First-principles data

Calculations on hexagonal ordered Ge1.5Si1.5N4 in P-6 (+1% uniaxial strain along [0001], other dimensions held) with HSE06@PBE yield a calculated min. direct gap of 4.659 eV.
Calculations on SiO2 in I41/amd with GGA-PBEsol yield a calculated min. direct gap of 6.413 eV. Experiment gives SiO2 (P42/mnm) an optical gap of 8.75 eV (single crystal, 290 K, optical absorption threshold).
Calculations on rhombohedral LiNbS3 in R3c (-4.5% biaxial strain in the (0001) plane) with r²SCAN yield a calculated min. direct gap of 1.135 eV.
With PBE0@PBE, we obtain for monoclinic ordered WS0.25Se1.75 in Cm (+3% uniaxial strain along [100]) a calculated min. direct gap of 2.312 eV.
Calculations on orthorhombic In2GaP3 in Imm2 (+1.5% uniaxial strain along [100], other dimensions held) with HSE06@PBE yield a calculated min. direct gap of 1.690 eV.
Calculations on rhombohedral IGZO in R3m (-0.75% uniaxial strain along [1-100]) with AM05 yield a calculated min. direct gap of 1.152 eV. When unstrained InGaZnO4 (R-3m) is measured, the band gap is 3.27 eV (powder, optical gap).
Calculations on vacancy-ordered double perovskite rubidium hexachlorostannate with HSE06 yield a calculated min. direct gap of 3.847 eV. As measured, it has an optical gap of 4.42 eV (powder, diffuse reflectance).
With HSE06, we obtain for Ti3SiO8 in Cmmm (+3.6% shear strain between [010] and [100]) a calculated min. direct gap of 3.151 eV.
With r2SCAN+rVV10, we obtain for tetragonal Cs2PbSnI6 in P4/m a calculated min. direct gap of 0.814 eV. Measurements on CsPb0.5Sn0.5I3 (alloy, Pnma) find a band gap of 1.34 eV (film, optical absorption).
With GGA-PBEsol, we obtain for galena (PbS) in Fm-3m (+4.5% uniaxial strain along [110], other dimensions held) a calculated min. direct gap of 0.454 eV. Experiment gives unstrained PbS (rocksalt, Fm-3m) a smallest direct gap of 0.41 eV (300 K).
Calculations on trigonal AlBN2 in P3m1 (+3% biaxial strain in the (0001) plane, other dimensions held) with HSE06@PBE yield a calculated min. direct gap of 5.420 eV.
Calculations on BiSi2NbO8 in I-4m2 (+0.75% uniaxial strain along [001]) with HSE06 yield a calculated min. direct gap of 2.052 eV.
With HSEsol, we obtain for cubic ordered Ba0.5Sr0.5Hf0.5Ti0.5O3 in F-43m a calculated min. direct gap of 3.896 eV.
Calculations on orthorhombic ordered PbZr0.5Ti0.5O3 in Amm2 with r²SCAN yield a calculated min. direct gap of 2.607 eV.
Calculations on orthorhombic Zr4O7Te in Pmm2 (+2.4% uniaxial strain along [010], other dimensions held) with r2SCAN+rVV10 yield a calculated min. direct gap of 0.378 eV.
Calculations on LaYAl2O6 in P4/mmm with GGA-PBEsol yield a calculated min. direct gap of 3.467 eV.
Calculations on CsSnBrI2 perovskite in P4/mmm (+0.75% biaxial strain in the (001) plane) with PBE+D3 yield a calculated min. direct gap of 0.374 eV. When CsSnBrI2 (alloy, Pm-3m) is measured, the band gap is 1.37 eV (film, optical absorption onset).
With HSE06@PBE, we obtain for tetragonal hafnium dioxide (+1.5% biaxial strain in the (001) plane, other dimensions held) a calculated min. direct gap of 6.435 eV. Experimentally, unstrained HfO2 (monoclinic, P21/c) has a smallest direct gap of 5.61 eV (powder, 300 K, diffuse reflectance).
With GGA-PBE, we obtain for tetragonal Sr3HfTi2O9 in P4/mmm a calculated min. direct gap of 2.135 eV.
Calculations on tetragonal CuZn2GaS4 in I-42m with LDA yield a calculated min. direct gap of 1.233 eV.
Calculations on rhombohedral ordered MgGe0.5Sn0.5O3 in R3 with mBJ yield a calculated min. direct gap of 5.226 eV.
With PW91, we obtain for LaLuY2O6 in P3m1 (-0.75% biaxial strain in the (0001) plane) a calculated min. direct gap of 4.068 eV.
With HSE06@PBE, we obtain for triclinic Li2BiAsF12 in P-1 (+1% uniaxial strain along [001]) a calculated min. direct gap of 4.901 eV.
With r²SCAN, we obtain for monoclinic Li2ScAsS4 in C2/m a calculated min. direct gap of 2.089 eV.